PBEsol predicts that Ir substituting for Rh in B2 FeRh (Pm-3m) (1 in 16) has a ΔE_sub of 0.2 eV.
SevenNet-l3i5 (machine-learned potential) predicts that a monoclinic Co2GeSi(001) slab (#4) (13.5 Å film) has a surface energy of 1.6 J m⁻².
PBE gives In_Hf in tetragonal hafnium silicate (#141) (1 in 6) (remark: doubtful) a cell spin magnetic moment of 0.353 μB and a maximum local spin moment of 0.019 μB.
PBEsol predicts that an orthorhombic HfMoSi(010) slab (#62) (5.2 Å film) has a surface energy of 2.9 J m⁻².
PBEsol predicts that a bcc iron(110) slab (#229) (3.9 Å film) has a near-Fermi-level density of states (DOS, window half-width ≈ 0.2 eV) of 1.157 states/eV per atom, a spin polarisation of the electronic states near the Fermi level of -43.31 % and a maximum local spin moment of 2.516 μB.
MACE-MPA-0 (machine-learned potential) predicts that a beta-gallium oxide(110) slab (6.0 Å film) (remark: doubtful: the cells may differ in a second way, such as a distortion that only some of them made, so their differences needn't come from the stated change) has a surface energy of 1.0 J m⁻².
PBEsol predicts that orthorhombic TiNbSi4 (#22) has a near-Fermi-level density of states (DOS, window half-width ≈ 0.2 eV) of 0.257 states/eV per atom.
PBE predicts that a neutral O interstitial in Co3NiSi8 (I4/mmm) (24-atom cell) has a maximum change in position of a host atom of 0.353 Å.
PBE predicts that a neutral Al vacancy in NiAl (R-3m) (under +1.6% of biaxial strain in the (0001) plane ({111} on the underlying cubic axes), 32-atom cell) has an average outward breathing displacement of the defect's nearest neighbours of -0.025 Å and a maximum change in position of a host atom of 0.061 Å.
LDA gives the (10-10) surface of 6H-ZnS (P63mc) (7.7 Å film) a surface energy of 1.0 J m⁻².
HSE06 gives perovskite gadolinium scandate a magnetization M of 1.4 μB/atom.
PET-OMat-S (machine-learned potential) gives rhombohedral NbMn (#166) a second-order elastic constant C44 of 29.07 GPa, a Poisson's ratio (Voigt–Reuss–Hill average) of 0.434, a polycrystalline longitudinal elastic wave velocity vl of 5.256 km s⁻¹, a vt (polycrystal) of 1.796 km s⁻¹ and a Debye characteristic temperature from elastic data of 246.8 K.
MACE-MPA-0 (machine-learned potential) predicts that a tetragonal Li2MnCoAs2(001) slab (#115) (12.5 Å film) has a surface energy of 0.3 J m⁻².
LDA gives Sn substituting for In in CuInSSe (R3m) (1 in 7) a calculated largest energy gap near the Fermi level of 0.268 eV and a calculated occupied-unoccupied gap of 0.000 eV. When undoped CuInSSe (alloy, I-42d) is measured, the band gap is 1.2 eV.
PBE+D3(BJ) gives a two-dimensional crystal of monoclinic CdZnCl4 (#12) (1 layer) an energy of cleavage of 0.2 J m⁻².
PBEsol gives V_Al[0] (site 2 of 2) in monoclinic ScGaAl2O6 (#8) (30-atom cell) (remark: doubtful: the moment doesn't fit the electron count, so bands are partly filled on this k-mesh) a cell spin magnetic moment of 1.432 μB and a maximum local spin moment of 0.597 μB.